Computed values

| Crystal | Space group | Functional | Result | observed |
|---|---|---|---|---|
| SrCo2P2 | I4/mmm, #139 | DFT (PBEsol) | lattice constant a 3.727 Å; lattice constant c 11.44 Å | a = 3.794, c = 11.61 Å (diffraction) |
| Ta3W4 | R3, #146 | optB88-vdW | density of states within about 0.4 eV of the Fermi level 0.568 states/eV per atom | - |